Simulation summary

| crystal | space group | case | theory | remark | average volume per atom [Å³ per atom] | measured |
|---|---|---|---|---|---|---|
| Ti2C | Fd-3m | - | PET-MAD-S 1.6 (machine-learned potential) | - | 13.3 | - |
| rhombohedral ordered Mg<sub>0.5</sub>Zn<sub>0.5</sub>Se | R3m | - | DFT (PBE) | - | 25.2 | - |
| trigonal ordered Sn<sub>1.5</sub>Ge<sub>0.5</sub>C | P3m1 | -2.4% biaxial strain in the (0001) plane | revPBE+D3(BJ) | - | 19.1 | - |
| Ga2AsSb | R3m | +1.5% uniaxial strain along [0001] | DFT (r2SCAN) | - | 26.0 | - |
| hexagonal V<sub>3</sub>Pd<sub>6</sub>Ni<sub>6</sub>Al | P-6m2 | - | DFT (PBE) | - | 13.1 | - |
| Rb2CuSbCl6 | P-3m1 | - | PET-OMat-S (machine-learned potential) | - | 29.5 | - |
| Ru2Au2CdGe | P-6m2 | - | DFT (PBE) | - | 16.4 | - |
| Ni | Fm-3m | - | DFT-LDA | - | 10.0 | volume 10.94 Å³/atom (diffraction) |
| cubic TiAs | Fm-3m | - | DFT-LDA | - | 16.4 | - |
| cubic Cs<sub>3</sub>AlF<sub>6</sub> | - | -1% uniaxial strain along [111] | RPBE | - | 22.2 | unstrained Cs3AlF6 (Fm-3m): volume 20.26 Å³/atom (diffraction) |
| monoclinic ordered Ge<sub>0.75</sub>Si<sub>0.25</sub>O<sub>2</sub> | C2/m | +2.25% uniaxial strain along [100] | PET-OMat-S+D3(BJ) (machine-learned potential) | - | 9.2 | - |
| ilmenite-type KSbO<sub>3</sub> | - | - | DFT (PBE) | - | 16.1 | volume 15.11 Å³/atom (diffraction) |
| L12 Fe<sub>3</sub>Pt | - | at 6 GPa | RPBE | - | 13.1 | Fe3Pt (Pm-3m) at ambient pressure: volume 14.49 Å³/atom (diffraction) |
| trigonal VTaCN | P3m1 | - | DFT (PBEsol) | - | 9.9 | - |
| Sr2Ga3Al5 | P2 | at 4 GPa | DFT (PBEsol) | - | 20.1 | - |
| VSnS4 | Cmmm | - | MACE-MPA-0 (machine-learned potential) | - | 20.7 | - |
| trigonal ordered Cd<sub>0.5</sub>Hg<sub>0.5</sub>S | P3m1 | -1.2% biaxial strain in the (10-10) plane | DFT (PBEsol) | - | 24.9 | - |
| Cd2STe | P3m1 | -0.75% biaxial strain in the (0001) plane | Stillinger-Weber (force field) | - | 28.8 | - |
| rhodochrosite (MnCO3) | - | - | DFT (r2SCAN) | not the ground state | 10.3 | volume 10.32 Å³/atom (diffraction) |
| Zn3S2Se | P3m1 | -1.2% biaxial strain in the (11-20) plane | PBE+D3(BJ) | - | 20.3 | - |
| rhombohedral InAlNAs | R3m | - | MACE-MPA-0 (machine-learned potential) | - | 19.2 | - |
| NbV | Cmmm | +2.4% biaxial strain in the (010) plane | LAK | - | 16.8 | - |
| rock-salt PbSe | - | - | rev-vdW-DF2 | - | 29.4 | volume 28.45 Å³/atom (120 K, diffraction) |
| orthorhombic YGaAlN<sub>3</sub> | Imm2 | - | DFT (PBE) | - | 11.2 | - |